First-principles data

DFT (PBEsol) run on (110) TiSiGe surface (No. 22), 6.3 Å film finished: mean distance to the nearest neighbour = 2.454 Å, distance between the film's outermost nuclei = 5.919 Å, shortest distance between two atoms = 2.406 Å
rev-vdW-DF2 run on MoSSe (No. 187), Sc substitutional on Mo (Sc(Mo)) (next to 6 S), 1 in 8 finished: substitution energy = 0.0 eV
DFT (PBE) run on GeSn2N4 (Pm), C substituting for N (site 8 of 8), 1 in 16 finished: lattice constant a = 8.629 Å, lattice constant b = 3.363 Å, lattice constant c = 8.769 Å, mean distance from the doped site to its 3 nearest neighbours = 2.075 Å, change in volume per atom = 2.123 %
DFT (LDA) run on Sc3CuS3TeSe (No. 174) (remark: doubtful: it includes the strain energy of another functional's geometry) finished: formation energy = -1.1 eV/atom
DFT (PBE) run on In2GaAlSe6 (R3) finished: volume = 24 Å³/atom
DFT (PBE) run on Ag8S3O (F-43m) finished: volume = 25 Å³/atom
DFT (PBEsol) run on InGa2PAs2 (No. 156), Si substitutional on Ga (Si(Ga)) (next to 1 As and 3 P), 25% Si finished: theoretical gap between filled and empty levels = 0.000 eV
DFT (r2SCAN) run on YRh2 (Fd-3m), neutral Rh vacancy, 24-atom cell finished: density of states within about 0.4 eV of the Fermi level = 0.674 states/eV per atom
DFT (r2SCAN) run on antifluorite Na2Se (Fm-3m) finished: volume = 26 Å³/atom; vs lab value: volume 26.31 Å³/atom (diffraction)
DFT (PBE) run on ordered Hf0.5Zr0.5C (No. 166), neutral vacancy on the Zr sublattice (V(Zr)), 28-atom cell, from the pure elements (remark: doubtful: it includes the strain energy of another functional's geometry) finished: formation energy = 9.0 eV
optB88-vdW run on NbWS4 (No. 187), Sb substitutional on S (Sb(S)) (next to 3 Nb), 6.25% Sb finished: density of states within about 0.4 eV of the Fermi level = 0.364 states/eV per atom
HSE06@PBE run on (0001) beta-Si3N4 surface, 5.8 Å film finished: ionization energy = 7.0 eV
DFT (PBE) run on (100) AuCuBi surface (No. 129), 4.2 Å film finished: work function = 4.3 eV
PET-MAD-S 1.6 (machine-learned potential) run on ordered Hf0.5Zr0.5Se2 (No. 7) finished: volume = 23 Å³/atom
DFT (r2SCAN) run on (100) tetragonal KHF2 surface, 11.2 Å film finished: surface energy = 0.3 J/m2
hybrid DFT (HSE06) run on (100) In3PAs2 surface (No. 119), 6.4 Å film finished: electron affinity = 4.3 eV